Calculated properties

Ge (C2/m), at 1.5 GPa by revTPSS (remark: doubtful: it includes the strain energy of another functional's geometry) => enthalpy relative to the diamond phase 120.4 meV/atom
SnS2 (I-42d, no. 122) by optB88-vdW (remark: doubtful: it relaxed to a cell whose proportions differ from the given one's by over 8%) => softest optical mode frequency at q = 0 (negative if unstable) 64.40 cm-1
HfN (P63/mmc, no. 194), -0.5% equibiaxial strain in (0001) by DFT (r2SCAN) (remark: doubtful: it includes the strain energy of another functional's geometry) => total energy per atom referenced to zero strain 1.792 meV/atom
PdRuGeSi (P21, no. 4) by DFT (r2SCAN) => mean atomic volume 14 Å³/atom
WIrCoNi (Pmmm) by SevenNet-l3i5 (machine-learned potential) => bulk modulus B 275 GPa
Ni2PtMn (R-3m, no. 166) by DFT (PBE) (remark: not the ground state) => net magnetization 1.1 μB/atom
HfTiCN (R-3m, no. 166), uniaxial strain ε = +1% along [11-20] by DFT (PBEsol) => mean atomic volume 11 Å³/atom
Al2Ga3As4Sb (R3m, no. 160), +0.8% equibiaxial strain in (0001) by DFT-LDA (remark: doubtful: so small a gap may close between the k-points) => calculated band gap 0.0 eV
AgMo (R-3m, no. 166) by DFT-LDA (remark: doubtful) => Fermi velocity averaged over the Fermi surface 6.082 10⁵ m/s
Be3MgO4 (P3m1, no. 156) by DFT (PBE) => mean atomic volume 8 Å³/atom
TaGaCGe (R3m, no. 160) by RPBE => average DOS within approximately ±0.2 eV of the Fermi level 0.383 states/eV per atom, Fermi velocity averaged over the Fermi surface 6.850 10⁵ m/s
Al2RhCo (P4/mmm, no. 123), at p = 12 GPa by DFT (PBEsol) => a 2.858 Å, cell parameter along the c axis 5.681 Å, crystal density 7.725 g cm⁻³, nearest-neighbor distance averaged over all atoms 2.448 Å, ⟨d⟩ from the Co site to its 8 NNs 2.425 Å
Al2LuLaO6 (Imm2, no. 44) by WC => calculated band gap 4.3 eV
GeO2 (C2221) by MACE-MPA-0 (machine-learned potential) => E_form -1.8 eV per atom; vs expt.: GeO2 (phase not stated): formation enthalpy = -580 kJ/mol (298 K)
Sn8CuNi (C222, no. 21) by SevenNet-l3i5 (machine-learned potential) => softest optical mode frequency at q = 0 (negative if unstable) 31.43 cm-1
TiAs (Fm-3m, no. 225), -4.5% equibiaxial strain in (001) by DFT (PBE) => average DOS within approximately ±0.2 eV of the Fermi level 0.717 states/eV per atom, Fermi velocity averaged over the Fermi surface 4.652 10⁵ m/s, total energy per atom referenced to zero strain 78.76 meV/atom, mean in-plane stress (negative in compression) -17.98 GPa
Ti3SiGe4 (P3m1, no. 156), at the lattice parameters of Sn3SiGe4 by DFT (PBE) => net magnetization 0.5 μB/atom
chalcopyrite CdGeAs2 (I-42d) by DFT (r2SCAN) (remark: without LO-TO splitting) => top zone-centre optical mode 262 cm-1; vs expt.: highest zone-centre phonon = 274 cm⁻¹ (at room temperature, by Raman scattering, on a slice of an ingot)
In9MgLa2 (P-3m1, no. 164) by DFT (r2SCAN) => mean atomic volume 26 Å³/atom
MnZnO2 (P3m1), +1.5% biaxial strain in the (0001) plane by DFT (PBEsol) => net magnetization 1.2 μB/atom
MoCrN2 (P3m1, no. 156) by SevenNet-0 (machine-learned potential) => E_form -0.4 eV per atom
ordered Hf0.25Zr0.75O2 (P-4m2, no. 115), -1.6% equibiaxial strain in (001) by PBEsol+SOC => conduction-band effective mass 0.85 mₑ
MoN (P63mc, no. 186), wurtzite starting geometry by DFT (PBEsol) => E_form -0.3 eV per atom; vs expt.: MoN (phase not stated): formation enthalpy = -70 kJ/mol
AlGaO3 (R3m, no. 160) by DFT (PBEsol) => a 3.087 Å, cell parameter along the c axis 35.27 Å, crystal density 4.953 g cm⁻³, nearest-neighbor distance averaged over all atoms 1.902 Å
lonsdaleite (C) (P63/mmc), -4.5% biaxial strain in the (10-10) plane by GW (G0W0@LDA) => calculated direct band gap 5.709 eV; vs expt.: unstrained C (diamond, Fd-3m): smallest direct gap = 7.35 eV
Re4S2Se3Te3 (P3m1, no. 156) by rVV10 => mean atomic volume 22 Å³/atom
2H-SiC (P63mc, no. 186), (0001)-plane biaxial strain: +1.5%, cell clamped out of plane by PET-OMat-S (machine-learned potential) => softest optical mode frequency at q = 0 (negative if unstable) 258.2 cm-1
Al3GaB2As6 (Cm, no. 8), -0.5% equibiaxial strain in (001) by DFT-LDA => conduction-band effective mass 0.21 mₑ
MnCu3Cs2O4 (Ibam, no. 72) by DFT (r2SCAN) => max. atomic spin moment m_s 4.330 μB
Pb2SnCdLi2 (R3m, no. 160) by MACE-MPA-0 (machine-learned potential) => softest optical mode frequency at q = 0 (negative if unstable) 40.88 cm-1
Zr2Fe2Cr2Si5 (Ibam, no. 72) by DFT (PBE) => E_form -0.5 eV per atom
AlCuCoIr (F-43m, no. 216) by DFT (PBE) => softest optical mode frequency at q = 0 (negative if unstable) 155.2 cm-1